* VNO2F6 in Cmmm: DSH calculated minimum direct band gap 8.242 eV
* ordered Cd0.75Hg0.25Te in R3m, No. 160, +1.5% [1-100] uniaxial strain: PET-OMat-S (machine-learned potential) (remark: without LO-TO splitting) maximum zone-center phonon frequency (no LO-TO splitting) 144 cm-1
* BaAsPN4 in Cc, No. 9: GGA-PBEsol electron effective mass 0.71 m_0
* Si2Te in Cmcm, No. 63, pressure: 2 GPa: r2SCAN+rVV10 density of states within about 0.2 eV of the Fermi energy 0.119 states/eV per atom
* cubic CdS in F-43m, No. 216, under biaxial strain of -1% in the (110) plane: r²SCAN volume 25.2 Å3/atom; vs measured: unstrained CdS (F-43m): volume 24.81 Å³/atom (diffraction)
* InAl2P3 in I-4m2, No. 119, under biaxial strain of -1% in the (001) plane: r²SCAN calculated minimum direct band gap 2.137 eV
* antifluorite Na2O: GGA-PBEsol compression modulus 49 GPa; vs measured: bulk modulus 55.6 GPa (synchrotron powder X-ray diffraction in a diamond anvil cell)
* Sn2S3Se in C2/m: rVV10 lowest zone-center optical phonon frequency (negative if imaginary) 41.06 cm-1
* Ba2GaTaO6 in P4/mmm, No. 123: GGA-PBEsol formation enthalpy -2.84 eV atom⁻¹
* KSrMg4 in F-43m, No. 216: GGA-PBEsol longitudinal wave speed cL in a polycrystal 4.461 km s⁻¹, polycrystalline transverse sound velocity 2.521 km s⁻¹, θD from elastic constants 264.3 K
* SrMg2TeO6 in R-3, No. 148, pressure: 2.5 GPa: GW (G0W0 from HSE06) calculated band-gap energy 6.43 eV
* K2RbYI6 in R3, No. 146: r²SCAN static k value 5.6
* NiC2N2S2 in P-1: r2SCAN+rVV10 frequency of the highest optical mode at Γ in the computed cell 2191 cm-1, maximum atom-resolved spin moment 1.483 μB; vs measured: NiC2N2S2 (C2/m): ordered moment 1.75 μB (for Ni, at 1.5 K, by neutron diffraction, on a powder)
* ZrPt2SSe5 in P3m1, No. 156: rVV10 volume 22.8 Å3/atom
* SrGa2S4 in I422, No. 97: HSE volume 23.9 Å3/atom
* KSrRhF6 in P312, No. 149: r2SCAN+SOC (remark: doubtful) electron effective mass 4.53 m_0
* Cu3Au-type TiPt3, pressure: 8 GPa: r²SCAN lowest zone-center optical phonon frequency (negative if imaginary) 109.7 cm-1
* CsLaS2 in R3m, No. 160: vdW-DF-C09 volume 31.6 Å3/atom
* delafossite PtCoO2: BEEF-vdW density of states within about 0.2 eV of the Fermi energy 0.224 states/eV per atom, average electron speed at the Fermi level 4.830 10⁵ m/s
* Mg2Au4SeS7 in P1: GGA-PBEsol (remark: doubtful) static k value 22.8
* Ti3S2Se4 in P3m1, No. 156: LDA (VWN) density of states within about 0.2 eV of the Fermi energy 0.297 states/eV per atom
* LaGaIn2O6 in R-3, No. 148: r²SCAN lowest zone-center optical phonon frequency (negative if imaginary) 101.3 cm-1, mean electronic dielectric constant ε∞ 3.869, long-wavelength index of refraction (isotropic average) 1.967, Δn (ne − no) -0.044
* CN in Pnnm, +2.4% biaxial strain in the (010) plane: GGA-PBEsol volume 6.4 Å3/atom
* CoAu in P4/nmm: PET-OMat-S (machine-learned potential) (remark: without LO-TO splitting) maximum zone-center phonon frequency (no LO-TO splitting) 235 cm-1
* SbAsV2O8 in P2: r²SCAN (remark: without LO-TO splitting) maximum zone-center phonon frequency (no LO-TO splitting) 920 cm-1
* PtNO2F6 in Cmmm, No. 65, pressure: 2 GPa: HISS maximum atom-resolved spin moment 0.552 μB
* Li3HF2 in Immm, No. 71: r²SCAN electron effective mass 0.84 m_0
* YCuSe2 in R-3m, No. 166: GGA-PBEsol formation enthalpy -1.06 eV atom⁻¹
* Ba3Lu2O7 in I4/mmm, No. 139, pressure: 12 GPa: HSE volume 15.3 Å3/atom
* L21 TiCo2Ge: r²SCAN volume 12.2 Å3/atom
* LaAgCdSb2 in P3m1: rev-vdW-DF2 volume 28.4 Å3/atom
* AuCuInGaTeSe3 in P1: GGA-PBEsol Voigt–Reuss–Hill shear modulus 20.30 GPa, Young's modulus (Voigt–Reuss–Hill average) 54.83 GPa, frequency of the highest optical mode at Γ in the computed cell 232.0 cm-1, mixing energy relative to AuCuInGaTe4 and AuCuInGaSe4 in the I-4 structure 8.628 meV atom⁻¹, νH 0.350, longitudinal wave speed cL in a polycrystal 3.647 km s⁻¹